Q: What does hybrid DFT (HSE06) give for BeZnCd4Se6 (space group Cm)?
A: The cell volume per atom is 25.5 A^3/atom.

Task: estimate the PET-OMat-S (machine-learned potential) result for BaFeO₃ (space group Pm3̄m, cubic) ((001) biaxial strain, ε = -2.25%).
Answer: cell volume per atom 12.7 A^3/atom
In experiments on unstrained BaFeO3 (R3m), the volume is 13.08 Å³/atom (293 K, diffraction).

Task: estimate the PET-MAD-S 1.6 (machine-learned potential) result for LaYTl₂Te₂S₂ (space group P2/m, monoclinic).
Answer: cell volume per atom 33.1 A^3/atom

Q: What does Stillinger-Weber (force field) give for ordered Cd₀.₅Hg₀.₅S (space group P3m1, trigonal) (superlattice with 3/3 periodicity)?
A: The cell volume per atom is 25.0 A^3/atom.

Task: estimate the HISS result for CdHgSTe (space group R3m, rhombohedral).
Answer: cell volume per atom 29.7 A^3/atom

Task: estimate the r2SCAN+rVV10 result for MgZn₃SeTe₃ (space group Pmm2, orthorhombic).
Answer: cell volume per atom 27.7 A^3/atom

Q: What does PET-OMat-S (machine-learned potential) give for RbAu₂SbSe₄ (space group I222, orthorhombic) (under 1.5 GPa)?
A: The cell volume per atom is 30.6 A^3/atom.

Q: What does MS-B86bl give for cotunnite HfO₂ (space group Pnma, orthorhombic) ((001) biaxial strain, ε = +1.2%)?
A: The cell volume per atom is 10.1 A^3/atom.
Experimentally, unstrained HfO2 (P21/c) has a volume of 11.53 Å³/atom (diffraction).

Task: estimate the OFR2 result for Sr₂CuZn (space group R3m, rhombohedral).
Answer: cell volume per atom 31.8 A^3/atom

Q: What does DFT (r2SCAN) give for Ca₄Cu₄SbAs₃ (space group I4mm, tetragonal) (under 20 GPa)?
A: The cell volume per atom is 16.7 A^3/atom.

Q: What does optB88-vdW give for Al₂RuPd (space group Fm3̄m, cubic)?
A: The cell volume per atom is 14.1 A^3/atom.

Q: What does PET-MAD-S 1.6 (machine-learned potential) give for MgCu₂SiS₄ (space group Pmn2₁, orthorhombic) ((001) biaxial strain, ε = +0.5%)?
A: The cell volume per atom is 18.8 A^3/atom.
Experiment gives unstrained MgCu2SiS4 (Pmn21) a volume of 18.83 Å³/atom (293 K, diffraction).

Q: What does SCAN give for AlBN₂ (space group R3m, rhombohedral) (under 15 GPa)?
A: The cell volume per atom is 7.7 A^3/atom.

Q: What does DFT-PBEsol give for GdSiO (space group C2/m, monoclinic) (-2% strain applied along the [112̄0] axis)?
A: The cell volume per atom is 17.2 A^3/atom.

Q: What does SOGGA give for LaScMo₁₀ (space group I4/mmm, tetragonal)?
A: The cell volume per atom is 16.4 A^3/atom.

Task: estimate the rVV10 result for Sn₂ZrS₃Se₃ (space group P3m1, trigonal) (under 1 GPa).
Answer: cell volume per atom 24.4 A^3/atom